With DFT (PBE), we obtain for YIn₂GaN₄ (yttrium indium gallium nitride) (I4/mmm) (remark: doubtful) an average DOS within approximately ±0.2 eV of the Fermi level of 0.007 states/eV per atom. Calculations on ordered W₀.₇₅Mo₀.₂₅S₂ (P-6m2) (+1.5% isotropic strain within the (0001) plane) with GFN1-xTB (tight binding) yield an atomic volume of 18 Å³ per atom. Calculations on BaFe₂SnO₆ (barium iron tin oxide) (P4/mmm) with rigid-ion Morse (force field) (remark: without LO-TO splitting) yield a top zone-centre optical mode of 847 1/cm. In the lab, unstrained CuGaO2 (delafossite) shows an optical gap of 3.6 eV (direct absorption edge). With HSEsol, we obtain for 2H-CuGaO2 (P63/mmc) (+3% biaxial strain in the (0001) plane, other dimensions held) a computed band gap of 2.1 eV. Calculations on HgMgH₃F (Amm2) (under 8 GPa pressure) with HSEsol yield a computed direct gap Eg,dir of 1.832 eV. With DFT-LDA, we obtain for 1T-palladium diselenide (remark: doubtful) a Fermi-surface average of vF of 5.542 10⁵ m/s. With DFT (PBE), we obtain for Mn₂FeO₃ (manganese iron oxide) (P2/m) (-1.5% isotropic strain within the (001) plane) an atomic volume of 10 Å³ per atom. Experimentally, GeHfO4 (I41/a) has a bulk modulus of 242 GPa (high-pressure angle-dispersive powder X-ray diffraction). Calculations on GeHfO₄ (Cmmm) with MACE-MPA-0+D3(BJ) (machine-learned potential) yield a B0 of 202 GPa. Calculations on ordered CdSe₀.₈₇₅Te₀.₁₂₅ (C2/m) with PET-OMAD-S (machine-learned potential) yield an E_f of -0.4 eV/atom. Calculations on SnCdO2 (Aem2) with DFT-LDA yield an atomic volume of 15 Å³ per atom. Calculations on LaSbAl₂O₆ (R32) with DFT (PBEsol) yield an E_f of -2.8 eV/atom. Calculations on ordered Mg₀.₇₅Cd₀.₂₅O (Pm-3m) (-1.5% isotropic strain within the (111) plane) with AM05 yield a computed direct gap Eg,dir of 3.158 eV. With PET-OMAD-S (machine-learned potential), we obtain for ordered In₀.₅Al₀.₅N (I-42d) an E_f of -0.7 eV/atom. Calculations on Pb₂InVO₆ (lead indium vanadium oxide) (Pmm2) with rev-vdW-DF2 yield a computed band gap of 1.3 eV. With GW (G0W0 from PBEsol), we obtain for ordered Ge₀.₅Si₀.₅O₂ (C2) (under 12 GPa pressure) a computed direct gap Eg,dir of 7.099 eV. In experiments on unstrained CuBr (cubic, F-43m), the band gap is 2.94 eV (300 K, direct). Calculations on gamma-copper monobromide (F-43m) (+1% isotropic strain within the (001) plane) with hybrid DFT (HSE06) yield a computed direct gap Eg,dir of 1.275 eV. Calculations on Hf2TiN3 (Immm) (+1.6% biaxial strain in the (001) plane, other dimensions held) with DFT (PBEsol) yield an average DOS within approximately ±0.2 eV of the Fermi level of 0.394 states/eV per atom. Calculations on alpha′-InAg₃ with rSCAN yield an average DOS within approximately ±0.2 eV of the Fermi level of 0.286 states/eV per atom and a Fermi-surface average of vF of 13.03 10⁵ m/s. With SevenNet-l3i5+D3(BJ) (machine-learned potential), we obtain for indium mononitride (-0.5% isotropic strain within the (11-20) plane) a minimum optical phonon frequency ω_min at the Γ point (imaginary modes negative) of 84.55 1/cm. Calculations on PbSi₅Ge₆ (P3m1) (under uniaxial strain of +1.5% in the [0001] direction) with PET-OMAD-S (machine-learned potential) yield an atomic volume of 23 Å³ per atom. With DFT (PBE), we obtain for ScAl₃O₆ (scandium aluminum oxide) (P-3m1) (remark: without LO-TO splitting) a top zone-centre optical mode of 734 1/cm. Calculations on Cu₂ZnHfSe₄ (copper zinc hafnium selenide) (I-4) (under uniaxial strain of -1% in the [001] direction) with DFT (PBEsol) yield an energy relative to the unstrained structure of 0.254 meV atom⁻¹ and a uniaxial stress (tension positive) of -0.350 GPa. Calculations on Y₂ZnO₄ (yttrium zinc oxide) (R3m) with DFT (PBE) yield a conduction-band effective mass of 0.39 m0. As measured, BAs (cubic (zinc blende), F-43m) has a band gap of 1.82 eV (single crystal, 300 K, UV-visible absorption). With DFT-LDA, we obtain for wurtzite BAs (P63mc) a computed band gap of 1.1 eV. With DFT (r2SCAN), we obtain for GeSb2Se2Te2 (R-3m) (+3% biaxial strain in the (0001) plane) an average DOS within approximately ±0.2 eV of the Fermi level of 0.194 states/eV per atom, an energy relative to the unstrained structure of 11.84 meV atom⁻¹ and an avg. in-plane stress (+ = tension) of 2.183 GPa. Calculations on ordered Sn₀.₂₅Si₀.₇₅ (P2/m) with CHGNet 0.3.0 (machine-learned potential) yield an atomic volume of 24 Å³ per atom. Calculations on ZrWN (zirconium tungsten nitride) (P4/nmm) with DFT (PBEsol) yield an atomic volume of 14 Å³ per atom. With MACE-MPA-0+D3(BJ) (machine-learned potential), we obtain for ordered AlP₀.₅As₀.₅ (P3m1) (+0.75% isotropic strain within the (0001) plane) an atomic volume of 22 Å³ per atom. With MACE-MPA-0 (machine-learned potential), we obtain for RuCo intermetallic (C2/m) an atomic volume of 12 Å³ per atom. With DFT-LDA, we obtain for Pb₂TiMoO₆ (lead titanium molybdenum oxide) (I4/m) an E_f of -2.2 eV/atom. With DFT (PBEsol), we obtain for In2Ga3As5 (C2) (-3.6% uniaxial strain along [100]) a maximum first-shell bond length around gallium of 2.464 angstrom and a mean transverse strain ε_trans of 1.155 %. Calculations on ordered Pb₂ZnSe₀.₅Te₂.₅ (Pm) (-0.8% isotropic strain within the (010) plane) with DFT (PBE) (remark: doubtful) yield a hole conductivity effective mass (directional harmonic mean) of 0.451 m0.